Computed values

Within r2SCAN+rVV10, Tl$_3$CO$_3$F in #176 is found to have a volume of 17.6 Å³ per atom. As measured, Tl3CO3F (P21/m) has a volume of 18.27 Å³/atom (diffraction).
Al$_8$Ag$_{16}$TlB$_7$S$_{32}$ in #82 was studied in B3LYP, where its volume equals 20.1 Å³ per atom.
Hg2InBr in Cmcm was studied in r2SCAN+rVV10, where its volume equals 28.3 Å³ per atom.
BiInO2 in P63/mmc was studied in r2SCAN, where its volume equals 16.8 Å³ per atom.
TiGeO$_4$ in #65 was studied in r2SCAN, where its volume equals 9.9 Å³ per atom.
Within r2SCAN+rVV10, CrB$_{11}$S$_{12}$O$_{54}$ in #1 is found to have a volume of 10.7 Å³ per atom.
SrGa2S4 in Cccm was studied in r2SCAN+rVV10, where its volume equals 23.4 Å³ per atom.
Within r2SCAN+rVV10, LaMn2GeN in Cmcm is found to have a volume of 16.4 Å³ per atom.
Within HSEsol, Ta$_3$YN$_6$ in #11 is found to have a volume of 11.1 Å³ per atom.
Within r2SCAN, Cu$_{10}$Hf$_7$ in #64 is found to have a volume of 15.6 Å³ per atom.
Within r2SCANh, NbLu$_{12}$Sb$_3$O$_{28}$ in #12 is found to have a volume of 12.6 Å³ per atom.
GaRhHf in #189 was studied in r2SCAN, where its volume equals 16.5 Å³ per atom.
Within r2SCAN, Ba$_2$CaB$_2$O$_6$ in #12 is found to have a volume of 13.8 Å³ per atom. Experiment gives Ba2CaB2O6 (C2/m) a volume of 13.76 Å³/atom (diffraction).
Al$_2$CuAgS$_4$ in #82 was studied in HSE06, where its volume equals 20.0 Å³ per atom.
Within r2SCAN+rVV10, Cd$_3$Mg$_2$S$_5$ in #119 is found to have a volume of 23.9 Å³ per atom.
GaFeMgO$_4$ in #74 was studied in r2SCAN, where its volume equals 10.6 Å³ per atom.